As₂Ga₄PSb [R3m, #160], constrained to the Al₄PAs₂Sb lattice by vdW-DF-cx -> computed Eg 0.00 eV
delta-molybdenum mononitride [P6₃mc, #186], +1.6% biaxial (0001) strain at constant perpendicular cell length by DFT (PBEsol) -> computed Eg 0.00 eV; vs experiment: unstrained MoN (P63mc): band gap = 0 eV (a metal, no gap)
Al₂Ga₃InN₆ [P3m1, #156] by HSE06@PBE -> computed Eg 2.16 eV
GaInSSe [P6̄m2, #187], -1% [0001] uniaxial strain by r²SCAN+D3(BJ) -> computed Eg 0.98 eV
beta-silicon nitride, +6.75% shear deformation between [0001] and [112̄0] by HSE06@PBE -> computed Eg 5.72 eV; vs experiment: unstrained Si3N4 (amorphous): band gap = 5.0 eV (298 K)
Hf3ZrO8 [Amm2] by HSE06@PBE -> computed Eg 6.38 eV
In3P2As [Cc] by PBEsol+D3(BJ) -> computed Eg 0.25 eV
γ-copper(I) bromide, +1.6% [110] uniaxial strain by PBE0 -> computed Eg 2.86 eV; vs experiment: unstrained CuBr (cubic (Td), F-43m): band gap = 3.08 eV (single crystal, direct)
GeSeTh [I4/mmm, #139], -2.4% [100] uniaxial strain by DFT (PBEsol) -> computed Eg 0.00 eV
SSe₂Zn₃ [P3m1, #156] by HSE06@PBE -> computed Eg 2.25 eV
Se₇Te₂ [P1, #1], at a pressure of 0.5 GPa by DFT (PBEsol) (remark: doubtful: the gap is so narrow that the bands may be crossed or inverted) -> computed Eg 0.13 eV
AgHf₂IrSn₂ [R3m, #160], -1.6% [11̄00] uniaxial strain by SCAN -> computed Eg 0.88 eV
I₆K₂LiSb [Fm3̄m, #225] by hybrid DFT (HSE06) -> computed Eg 2.25 eV
Al₄GaMn₂Ni [Pmmm, #47] by DFT (PBE) -> computed Eg 0.00 eV
BaLa₃P₃S [P6̄m2, #187], constrained to the BaLa₃As₃S lattice by PBE0 -> computed Eg 2.04 eV
AlGa₅P₆ [Pm, #6], biaxially strained by -1.5% in the (001) plane by DFT (LDA) -> computed Eg 1.31 eV